delta-HfN; optB88-vdW; volume: 11.6 A^3/atom; vs measured: volume 11.53 Å³/atom (diffraction)
indium aluminum gallium nitride (In3AlGaN5) [Cm]; MACE-MPA-0 (machine-learned potential); volume: 13.9 A^3/atom
PrDy3CoS7 [Cm]; DFT-PBE; heat of formation: -1.94 eV per atom
hafnium aluminum nitride (Hf4AlN3) [P63/mmc], +1% biaxial strain in the (0001) plane; DFT-PBEsol; calculated bandgap energy: 0.00 eV
CsCl-type MgAg, +0.75% biaxial strain in the (111) plane; DFT-PBE; calculated bandgap energy: 0.00 eV; vs measured: unstrained MgAg (Pm-3m): band gap 0 eV (metallic, no gap)
calcite-type VBO3 [R-3c], spins alternating (0001) planes; DFT-r2SCAN (remark: doubtful: it includes the strain energy of another functional's geometry); relative energy vs. FM start: 40.41 meV per V atom
Mn-Fe-Co compound MnFeCo [I4mm]; vdW-DF-cx (remark: doubtful); density of states N(E) averaged over approximately EF ± 0.2 eV: 1.405 states/eV per atom; mean magnitude of the group velocity on the Fermi surface: 2.741 10⁵ m/s; DOS spin polarization near EF: -19.90 %; max. atomic spin moment ms: 1.375 Bohr magnetons
Pb2SSe [P-4m2]; HSEsol; calculated bandgap energy: 0.75 eV; vs measured: PbS0.5Se0.5 (alloy, Fm-3m): band gap 0.33 eV (300 K)
Cd2Cl3Br [P-6m2]; PET-OMAD-S+D3(BJ) (machine-learned potential); heat of formation: -0.92 eV per atom
Ti2N2S [Cmc21]; DFT-PBE (remark: doubtful: it includes the strain energy of another functional's geometry); heat of formation: -1.25 eV per atom
indium aluminum antimonide (InAl3Sb4) [Amm2]; GLLB-SC; orientationally averaged effective hole mass (harmonic average): 0.155 mₑ
w-BN [P63mc], +3% uniaxial strain along [0001]; DFT-PBEsol; orientationally averaged effective hole mass (harmonic average): 0.680 mₑ
diamond-cubic Ge [Fd-3m]; GFN1-xTB (tight binding); Hill-averaged shear modulus GH: 33.70 GPa; Young's modulus (Voigt–Reuss–Hill average): 87.03 GPa; elastic stiffness constant C11: 105.0 GPa; elastic stiffness constant C12: 51.67 GPa; elastic stiffness constant C44: 39.41 GPa; vs measured: shear modulus 52 GPa (diamond cubic, 300 K, square root of c44(c11-c12)/2 from single-crystal constants), Young's modulus 133 GPa (single crystal, 298 K, whisker, along its axis), C11 128.8 GPa (300 K), C12 48.23 GPa (single crystal, 298 K), C44 67.1 GPa (single crystal, 298 K)
La2TeO6 [R-3]; DFT-HSE06; calculated bandgap energy: 5.11 eV; vs measured: La2TeO6 (P212121): band gap 4.3 eV (powder, diffuse reflectance)
iron selenide (FeSe) [P63mc]; DFT-PBE (remark: not the ground state); B0: 40 GPa; vs measured: FeSe (P4/nmm): bulk modulus 31 GPa (high-resolution neutron powder diffraction)
β-NaS [P63/mmc], -1.5% biaxial strain in the (11-20) plane; GW (G₀W₀@PBEsol); calculated Eg^dir: 2.858 eV
Zr2N2O [P21/m], started as P-1; DFT-PBE; volumetric mass density: 5.819 g cm⁻³; nearest-neighbor distance averaged over all atoms: 2.089 Å; unit cell dimension a: 4.322 Å; b: 3.477 Å; cell parameter along the c axis: 8.750 Å; lattice parameter β (conventional cell): 100.6 degrees
Sr-Cr-Sn compound SrCr2Sn3 [P21212]; DFT-PBE; magnetic moment: 0.00 Bohr magnetons per atom
MoO2Br2, two-dimensional structure, +1% biaxial strain in its plane; HSE06@PBE; calculated Eg^dir: 2.891 eV
half-Heusler YPdBi [F-43m], +2% uniaxial strain along [110]; DFT-PBE; strain energy per atom: 2.779 meV atom⁻¹; uniaxial stress (+ tensile, − compressive): 1.952 GPa
HfZn [Pm-3m]; PET-OMat-S (machine-learned potential); volume: 18.0 A^3/atom
sodium tantalum sulfide (NaTaS3) [R3c]; DFT-HSE06; calculated bandgap energy: 1.42 eV
Ge8Se3Te5 [Cm]; DFT-r2SCAN; volume: 26.3 A^3/atom
Sb2S3, two-dimensional structure, +0.75% biaxial strain in its plane; DFT-PBEsol; nearest-neighbor distance averaged over all atoms: 2.509 Å; thickness d from the bottommost to the topmost atom: 4.886 Å; shortest Sb nearest-neighbour distance: 2.434 Å; distance from Sb to its farthest first-shell neighbor: 2.897 Å
luzonite-type AlGa3As4; DFT-PBEsol; volume: 23.0 A^3/atom
HfTiB2 [Pmc21], -3% biaxial strain in the (001) plane; PET-OMat-S (machine-learned potential); volume: 11.3 A^3/atom
SiGe [P-6m2], +2% uniaxial strain along [11-20]; DFT-PBEsol; strain energy per atom: 3.784 meV atom⁻¹; uniaxial stress (+ tensile, − compressive): 2.897 GPa
rock-salt ScN [Fm-3m]; DFT-PBEsol; heat of formation: -2.09 eV per atom; vs measured: formation enthalpy -75 kcal/mol (298 K)
cesium iron selenide (CsFeSe2) [Immm], spins ferromagnetic; DFT-PBE; heat of formation: -0.70 eV per atom
Mn4Co4CN [P4/mmm], at 1.5 GPa; DFT-PBE; magnetic moment: 1.41 Bohr magnetons per atom
MoWSSe3 [P3m1]; GFN1-xTB (tight binding) (remark: doubtful: it relaxed to a cell whose proportions differ from the given one's by over 8%); volume: 18.7 A^3/atom
zirconium titanium oxide (Zr3TiO8) [P-43m]; GW (G₀W₀@PBEsol); calculated Eg^dir: 5.343 eV